r²SCAN run on KNaBe2F6 (#8) finished: electronic dielectric constant = 1.79
r²SCAN run on ZnP4O11 (zinc ultraphosphate) (#14) finished: net magnetic moment μ = 0.00 μB/atom
r²SCAN run on AlO(OH) (aluminum oxyhydroxide) (#31) finished: ε_elec from r2SCAN = 3.04
DD-r2SCANH with spin-orbit coupling run on normal spinel lithium tetrachlorozincate finished: computed electronic band gap = 7.64 eV
r2SCAN+rVV10 run on NaInTe2 (Pna21) finished: mean atomic volume = 37.9 A^3/atom [expt.: NaInTe2 (I4/mcm): volume = 31.53 Å³/atom (diffraction)]
PBEsol run on HfTe (#187) finished: computed electronic band gap = 0.00 eV
r²SCAN run on Sc3ZnO (#221) finished: enthalpy of formation = -1.52 eV/atom
linear response in r2SCAN run on ThBiPo (#129) finished: electron-phonon mass enhancement parameter λ at the r2SCAN level = 0.32